Calculated properties

[BLYP] chalcopyrite CdSiAs₂: formation energy = -0.13 eV atom⁻¹ [lab value: formation enthalpy = -74.5 kJ/mol, or -0.193 eV/atom]
[PBE+D3] LiGaO2 (space group Pna21) (remark: of the electrons alone, at long wavelengths): RI = 1.83, birefringence = 0.0369 [lab value: refractive index = 1.6955 (single crystal, at 2600 nm, least principal value)]
[B3LYP] orthorhombic SbSBr (space group Pnma, orthorhombic), r2SCAN+rVV10 optimized structure (remark: it relaxed far from the starting structure): computed direct band gap = 3.00 eV [lab value: band gap = 2.2 eV]
[vdW-DF3-opt2] triclinic WCuO₄: a = 4.700 Å, lattice parameter b = 4.897 Å, lattice constant c = 5.906 Å, angle between the b and c axes = 87.61 °, unit cell parameter beta = 82.54 °, unit-cell parameter γ = 87.19 ° [lab value: a = 4.709, b = 5.845, c = 4.884 Å (triclinic cuproscheelite, powder x-ray diffraction, on the paper's own axes)]